| crystal | space group | system | functional | remark | theoretical smallest valence-to-conduction band gap at the same k-point [eV] | experimental value |
|---|---|---|---|---|---|---|
| orthorhombic Al₃B₅N₈ | Pmm2 | - | HSE | - | 4.868 | - |
| monoclinic K₄AgAuBi₂ | C2/m | - | HSE06@PBE | - | 1.666 | - |
| tetragonal HgFI | P4̄m2 | - | HSE06@PBE | - | 1.445 | - |
| CaSO4 | P6222 | - | HSE06@PBE | - | 7.698 | - |
| monoclinic silicon dioxide | C2/c | +0.8% biaxial strain in the (010) plane | mBJ | - | 8.496 | unstrained SiO2 (P42/mnm): optical gap = 8.75 eV (single crystal, 290 K, optical absorption threshold) |
| fluorite calcium fluoride | - | - | SCAN | - | 8.229 | smallest direct gap = 11.7 eV (fluorite, single crystal, Γ15-Γ1 interband transition, above exciton peak, reflection spectra) |
| monoclinic In₂Al₃B₃N₈ | Pm | - | r2SCANh | - | 3.108 | - |
| monoclinic GeCSi₁₀ | Cm | +1.12% shear strain between [010] and [001] | DFT-LDA | doubtful: the gap is so narrow that the bands may be crossed or inverted | 0.034 | - |
| monoclinic TaVO₅ | P2₁/m | -2% uniaxial strain along [100] | HSEsol | - | 3.118 | - |
| tetragonal Pb₂HfSnO₆ | P4mm | +1% biaxial strain in the (001) plane | WC | - | 2.462 | - |
| trigonal KZnLaH₆ | P3m1 | - | GW (G0W0 from PBE) | - | 3.461 | - |
| trigonal HfSnSSe₃ | P3m1 | - | PBE+D3(BJ) | - | 1.224 | - |